First-principles data

PbCd2Se2Te in P3m1; SCAN+rVV10; formation energy from the elements -0.48 eV/atom
tetragonal Bi3PtRh4La2 in P-4m2, No. 115; AM05; formation energy from the elements -0.49 eV/atom
cubic Ni2Lu2O7 in Fd-3m, No. 227; DFT-r2SCAN; formation energy from the elements -2.29 eV/atom
NiZnAs in P4/nmm; DFT-HSE06 (remark: doubtful: it includes the strain energy of another functional's geometry); formation energy from the elements -0.31 eV/atom
theta-Ni2Si in P63/mmc; PET-OMat-S (machine-learned potential); formation energy from the elements -0.50 eV/atom [experiment: Ni2Si (Pnma): formation enthalpy = -141 kJ/mol (thermochemical value of Oelsen and Samson-Himmelstjerna)]
rhombohedral RhFeLa2O6 in R-3, No. 148; DFT-r2SCAN; formation energy from the elements -2.64 eV/atom
orthorhombic MgGe6 in Cmcm, No. 63; DFT-PBEsol; formation energy from the elements 0.11 eV/atom
rhombohedral Ga3InBSb5 in R3m, No. 160; vdW-DF-cx (remark: doubtful: it includes the strain energy of another functional's geometry); formation energy from the elements 0.11 eV/atom
Sc3Cu2Zn in P4/mmm; DFT-PBEsol; formation energy from the elements -0.31 eV/atom
BeO2 in Pa-3; r2SCAN+D4; formation energy from the elements -1.62 eV/atom
orthorhombic SnIn3Ag2Zr2 in Fmmm, No. 69; rMS-RPBEl (remark: doubtful: it includes the strain energy of another functional's geometry); formation energy from the elements -0.34 eV/atom
orthorhombic Zr2PbBaO6 in Pmm2, No. 25; DFT-PBEsol; formation energy from the elements -2.99 eV/atom
monoclinic Hg3Mg2CaO6 in C2/m, No. 12; DFT-HSE06 (remark: doubtful: it includes the strain energy of another functional's geometry); formation energy from the elements -1.59 eV/atom
hexagonal SnIn2O in P63/mmc, No. 194; optPBE-vdW; formation energy from the elements -0.54 eV/atom
tetragonal In2CaSe4 in P-42m, No. 111; DFT-HSE06; formation energy from the elements -1.02 eV/atom
triclinic Ag6Au2Mn in P-1, No. 2; DFT-r2SCAN (remark: doubtful: it includes the strain energy of another functional's geometry); formation energy from the elements -0.05 eV/atom